We ran LDA on Ru2CuAl (space group No. 119) (in the unit cell of Ag2CuAl) and found that its DOS within ~0.2 eV of E_F is 1.010 states/eV per atom and its average band velocity magnitude at E_F is 2.347 10⁵ m/s. When LiNi2Sn (space group Fm-3m) is calculated with PBEsol, the DOS within ~0.2 eV of E_F is 0.612 states/eV per atom and the average band velocity magnitude at E_F is 5.311 10⁵ m/s. When rock-salt NbC (space group Fm-3m) is calculated with PBEsol, the DOS within ~0.2 eV of E_F is 0.361 states/eV per atom, the average band velocity magnitude at E_F is 8.164 10⁵ m/s, the Drude ħω_p (rms average over x, y and z) is 7.580 eV and the directionally averaged resistivity–mean free path product is 7.062 10⁻¹⁶ Ω m². We ran PBEsol on rock-salt HfC (space group Fm-3m) (+1% biaxial strain in the (110) plane) and found that its DOS within ~0.2 eV of E_F is 0.145 states/eV per atom, its Drude ħω_p (rms average over x, y and z) is 3.542 eV, its directionally averaged resistivity–mean free path product is 27.38 10⁻¹⁶ Ω m², its strain energy per atom is 4.166 meV atom⁻¹ and its average in-plane stress (tensile positive) is 5.406 GPa. We ran r2SCAN on PtCu2Al (space group No. 225) and found that its DOS within ~0.2 eV of E_F is 0.302 states/eV per atom and its average band velocity magnitude at E_F is 10.83 10⁵ m/s. We ran PBEsol on YRu2Si2 (space group I4/mmm) and found that its DOS within ~0.2 eV of E_F is 0.510 states/eV per atom, its polycrystalline shear modulus in the Voigt-Reuss-Hill approximation is 83.03 GPa, its E_Hill is 213.1 GPa, its elastic tensor component C11 is 275.0 GPa, its elastic tensor component C12 is 120.2 GPa and its elastic tensor component C13 is 111.8 GPa. When MoP (space group No. 187) is calculated with r2SCAN, the DOS within ~0.2 eV of E_F is 0.372 states/eV per atom, the average band velocity magnitude at E_F is 6.392 10⁵ m/s, the Drude ħω_p (rms average over x, y and z) is 5.489 eV, the intraband plasma energy for polarisation parallel to the basal plane is 5.183 eV, the unscreened plasma frequency along c is 6.056 eV and the directionally averaged resistivity–mean free path product is 11.48 10⁻¹⁶ Ω m². When IrCuAl3 (space group No. 156) is calculated with r2SCAN, the DOS within ~0.2 eV of E_F is 0.189 states/eV per atom, the polycrystalline shear modulus in the Voigt-Reuss-Hill approximation is 85.33 GPa, the E_Hill is 214.0 GPa, the elastic tensor component C11 is 251.3 GPa, the elastic tensor component C12 is 93.54 GPa and the elastic tensor component C13 is 72.19 GPa. We ran WC on δ-Al3Ni2 (+3% [0001] uniaxial strain) and found that its DOS within ~0.2 eV of E_F is 0.262 states/eV per atom. When epsilon-TiH2 (space group No. 139) (under 12 GPa) is calculated with LDA, the DOS within ~0.2 eV of E_F is 0.283 states/eV per atom, the average band velocity magnitude at E_F is 2.979 10⁵ m/s, the polycrystalline shear modulus in the Voigt-Reuss-Hill approximation is 39.79 GPa, the E_Hill is 112.1 GPa, the elastic tensor component C11 is 331.8 GPa and the elastic tensor component C12 is 146.3 GPa. When WVC2 (space group No. 160) is calculated with LAK, the DOS within ~0.2 eV of E_F is 0.564 states/eV per atom and the average band velocity magnitude at E_F is 4.126 10⁵ m/s. We ran AM05 on ZnCu2Ge (space group Fm-3m) and found that its DOS within ~0.2 eV of E_F is 0.307 states/eV per atom and its average band velocity magnitude at E_F is 8.654 10⁵ m/s. We ran LDA on Ni3Ge (space group No. 221) (in the unit cell of Ni3Sn) (remark: doubtful: the average over energy may be far from the value at the Fermi level itself, and can even change the other way) and found that its DOS within ~0.2 eV of E_F is 0.664 states/eV per atom. We ran LDA on AlB2-type HfB2 (space group P6/mmm) (+4.5% shear strain between [1-100] and [11-20]) and found that its DOS within ~0.2 eV of E_F is 0.095 states/eV per atom, its strain energy per atom is 17.37 meV atom⁻¹ and its shear stress component is 13.01 GPa. When Ti2CSn MAX phase is calculated with vdW-DF-C09, the DOS within ~0.2 eV of E_F is 0.441 states/eV per atom. When rock-salt YS (space group Fm-3m) is calculated with revPBE, the DOS within ~0.2 eV of E_F is 0.426 states/eV per atom and the average band velocity magnitude at E_F is 9.261 10⁵ m/s. We ran PBEsol on α-Hf and found that its DOS within ~0.2 eV of E_F is 0.797 states/eV per atom, its average band velocity magnitude at E_F is 3.534 10⁵ m/s, its Drude ħω_p (rms average over x, y and z) is 4.240 eV, its intraband plasma energy for polarisation parallel to the basal plane is 4.153 eV, its unscreened plasma frequency along c is 4.409 eV and its directionally averaged resistivity–mean free path product is 13.56 10⁻¹⁶ Ω m². We ran PBEsol on RuIrAlCu (space group No. 156) and found that its DOS within ~0.2 eV of E_F is 0.648 states/eV per atom, its average band velocity magnitude at E_F is 3.761 10⁵ m/s, its polycrystalline shear modulus in the Voigt-Reuss-Hill approximation is 109.6 GPa, its E_Hill is 282.8 GPa, its elastic tensor component C11 is 393.4 GPa and its elastic tensor component C12 is 143.0 GPa. When LaB6 (space group No. 221) is calculated with r2SCAN, the DOS within ~0.2 eV of E_F is 0.125 states/eV per atom. We ran PBEsol on Al (space group Fm-3m) and found that its DOS within ~0.2 eV of E_F is 0.384 states/eV per atom, its average band velocity magnitude at E_F is 14.90 10⁵ m/s, its Drude ħω_p (rms average over x, y and z) is 12.44 eV and its directionally averaged resistivity–mean free path product is 5.007 10⁻¹⁶ Ω m². In the lab, it shows a plasma energy of 14.9 eV and a product of resistivity and mean free path of 7.6 10⁻¹⁶ Ω m² (single crystal, by Fuchs' model, residual resistivity against thickness). We ran optB86b-vdW on RuRh (space group R-3m) and found that its DOS within ~0.2 eV of E_F is 1.033 states/eV per atom and its average band velocity magnitude at E_F is 6.088 10⁵ m/s. We ran LDA on ordered Mo0.5W0.5C (space group No. 164) and found that its DOS within ~0.2 eV of E_F is 0.326 states/eV per atom and its average band velocity magnitude at E_F is 3.641 10⁵ m/s. When rock-salt TaC (space group Fm-3m) (-1.6% biaxial strain in the (001) plane) is calculated with r2SCAN, the DOS within ~0.2 eV of E_F is 0.294 states/eV per atom, the average band velocity magnitude at E_F is 10.15 10⁵ m/s, the Drude ħω_p (rms average over x, y and z) is 8.610 eV, the intraband plasma energy for polarisation parallel to the basal plane is 8.669 eV, the unscreened plasma frequency along c is 8.491 eV and the directionally averaged resistivity–mean free path product is 6.846 10⁻¹⁶ Ω m². In experiments on unstrained TaC (Fm-3m), the plasma energy is 7.9 eV (fit to optical phase data). We ran LAK on ScAuGa (space group No. 186) and found that its DOS within ~0.2 eV of E_F is 0.479 states/eV per atom.